DFT results

Within HSE06 hybrid DFT, α-quartz SiO2 [P3221] is found to have a cell volume per atom of 13.1 Å³/atom. In experiments on it, the volume is 12.56 Å³/atom (diffraction).

Fe2Si8As3P5 [P1, triclinic] (P1 configuration, 42% heteroatomic pairs) was studied in DFT-LDA (remark: doubtful: it includes the strain energy of another functional's geometry), where its relative energy vs. the P1 ordering with 58% heteroatomic pairs equals 0.945 meV atom⁻¹.

D019 Fe3Ga (+3% equibiaxial strain in (0001)) was studied in GAM, where its magnetic moment equals 2.03 Bohr magnetons per atom.

Within GGA-PBEsol, Sc3SnN2 [P63/mmc, hexagonal] is found to have a cell volume per atom of 14.7 Å³/atom.

Na2ThSb2 [P-3m1] (+2.25% shear strain between [1-100] and [11-20]) was studied in SevenNet-0 (machine-learned potential), where its E(ε) − E(0) equals 0.645 meV atom⁻¹ and its τ_shear equals 0.287 GPa.

Zr5Se6Te4 [P-3m1] (+1% biaxial strain in the (0001) plane) was studied in rVV10, where its cell volume per atom equals 28.5 Å³/atom.

Cu2SnTe3 [Cc] (-3% uniaxial strain along [001], other dimensions held) was studied in r2SCAN meta-GGA, where its density of states N(E) averaged over approximately EF ± 0.4 eV equals 0.173 states/eV per atom, its E(ε) − E(0) equals 7.575 meV atom⁻¹ and its σ (uniaxial, tension positive) equals -2.730 GPa.

Within MS1, Ga5InP4Sb2 [P3m1, trigonal] is found to have a formation energy per atom of -0.22 eV per atom.

Within TM, Mn3Pb [Pm-3m, cubic] (remark: not the ground state) is found to have a formation energy per atom of 0.38 eV per atom.

Sc6NiPt3Cu6 [P-6, hexagonal] (external pressure of 6 GPa) was studied in r2SCAN meta-GGA, where its a-axis length equals 6.499 angstrom, its crystal density equals 8.409 g/cm3, its ⟨dNN⟩ equals 2.573 angstrom, its minimum distance from Cu to its nearest neighbors equals 2.464 angstrom, its distance from copper to the furthest atom in its first coordination sphere equals 3.141 angstrom and its relative volume variation equals -4.649 %.

Cd5S3SeTe [R3m, rhombohedral] (external pressure of 8 GPa) was studied in CHGNet 0.3.0 (machine-learned potential), where its cell volume per atom equals 20.8 Å³/atom.

nantokite (CuCl) was studied in PBE0, where its calculated E_gap equals 2.38 eV. When it is measured, the band gap is 3.39 eV (2 K).